Calculations on PtRh in P-6m2 with AM05 (remark: without LO-TO splitting) yield a top optical phonon of 220 cm⁻¹.
Calculations on PtAg3 in Pm-3m with HSE (remark: without LO-TO splitting) yield a top optical phonon of 173 cm⁻¹.
With GGA-PBEsol, we obtain for Al3AsSb2 in P3m1 (at 2 GPa) (remark: without LO-TO splitting) a top optical phonon of 367 cm⁻¹.
Calculations on Si3GeO8 in Pmmm with r²SCAN (remark: without LO-TO splitting) yield a top optical phonon of 946 cm⁻¹.
Calculations on LaNiO4 in P-1 with HSE (remark: without LO-TO splitting) yield a top optical phonon of 964 cm⁻¹.
Calculations on In4NP2Sb in P-4m2 with LDA (remark: without LO-TO splitting) yield a top optical phonon of 393 cm⁻¹.
Calculations on Mg2LaNbO6 in I4/m with MACE-MPA-0 (machine-learned potential) (remark: without LO-TO splitting) yield a top optical phonon of 851 cm⁻¹.
Calculations on PtCu4 in I4/m with EAM (force field) (remark: without LO-TO splitting) yield a top optical phonon of 264 cm⁻¹.
Calculations on W2TiMoSe8 in Pmm2 (strained +1.5% in shear between [010] and [100]) with r2SCAN+rVV10 (remark: without LO-TO splitting) yield a top optical phonon of 333 cm⁻¹.
Calculations on TiPdZnIn in F-43m with PET-OMat-S (machine-learned potential) (remark: without LO-TO splitting) yield a top optical phonon of 183 cm⁻¹.
With GGA-PBEsol, we obtain for Zn4Si in I-42m (remark: without LO-TO splitting) a top optical phonon of 323 cm⁻¹.
Calculations on chalcopyrite silver gallium diselenide (+0.8% axial strain in the [110] direction) with HSE (remark: without LO-TO splitting) yield a top optical phonon of 242 cm⁻¹. Experimentally, unstrained AgGaSe2 (I-42d) has a highest zone-centre phonon of 252.1 cm⁻¹ (polarised infrared spectroscopy).
With PET-OMat-S (machine-learned potential), we obtain for HfAl5 in Cmmm (+2% uniaxial strain along [001], other dimensions held) (remark: without LO-TO splitting) a top optical phonon of 289 cm⁻¹.
With PET-OMAD-S (machine-learned potential), we obtain for CdO (cadmium(II) oxide) in R3m (remark: without LO-TO splitting) a top optical phonon of 439 cm⁻¹. In experiments on CdO (rocksalt, Fm-3m), the highest zone-centre phonon is 262 cm⁻¹ (infrared measurements).
Calculations on BaCa2PBi in P4mm with PET-MAD-S 1.6 (machine-learned potential) (remark: without LO-TO splitting) yield a top optical phonon of 310 cm⁻¹.
Calculations on BaMgAu2V2O8 in P-3 with r²SCAN (remark: without LO-TO splitting) yield a top optical phonon of 884 cm⁻¹.